First-principles data

[SOGGA11-X] chalcopyrite copper indium disulfide: theoretical largest spacing between adjacent energy levels near the Fermi level = 3.203 eV, theoretical energy gap between occupied and unoccupied states = 3.203 eV [measured: band gap 1.53 eV (bulk)]
[DFT-LDA] YHSe₂, neutral vacancy on the Y sublattice in a sheet, 32-atom simulation cell: theoretical largest spacing between adjacent energy levels near the Fermi level = 0.749 eV, theoretical energy gap between occupied and unoccupied states = 0.130 eV
[hybrid DFT (HSE06)] orthorhombic ordered Mg₀.₅Zn₀.₅S [Pmn2₁, orthorhombic], Zn-site Cd, 1 out of 16: theoretical largest spacing between adjacent energy levels near the Fermi level = 3.862 eV, theoretical energy gap between occupied and unoccupied states = 3.862 eV
[DSH] Ruddlesden–Popper Ti₃Sr₄O₁₀, O-site Br (site 1 of 4), 10% Br substitution (remark: doubtful): theoretical largest spacing between adjacent energy levels near the Fermi level = 4.057 eV [measured: Ti3Sr4O10 (I4/mmm): band gap 3.39 eV (film, 49.3 nm, in the basal plane, ellipsometry and reflectivity)]
[DD-r2SCANH] trigonal Al₃Ga₂ScN₆ [P3m1, trigonal], neutral vacancy on the N sublattice (site 2 of 6), 36-atom simulation cell (remark: doubtful): theoretical largest spacing between adjacent energy levels near the Fermi level = 1.655 eV
[hybrid DFT (HSE06)] trigonal Bi₂SrO₆ [P3̄1m, trigonal], Bi-site Ru, 1 out of 6: theoretical largest spacing between adjacent energy levels near the Fermi level = 2.158 eV, theoretical energy gap between occupied and unoccupied states = 2.158 eV, total spin moment ms of the cell = 3 μ_B, maximum local spin moment = 2.080 μ_B [measured: undoped Bi2SrO6 (P-31m): optical gap 2.0 eV (diffuse reflectance)]
[hybrid DFT (HSE06)] CdGa4O7 [C2/c], Ni substituting for Ga (site 2 of 2), 1 in 8: theoretical largest spacing between adjacent energy levels near the Fermi level = 3.104 eV, theoretical energy gap between occupied and unoccupied states = 3.104 eV, total spin moment ms of the cell = 3 μ_B, maximum local spin moment = 2.064 μ_B
[PBE0] CrO2F2 [P21/c], S substituting for O (site 1 of 2), 1 in 16 (remark: doubtful: a label or description may not fit the structure that was computed): theoretical largest spacing between adjacent energy levels near the Fermi level = 3.294 eV, theoretical energy gap between occupied and unoccupied states = 3.294 eV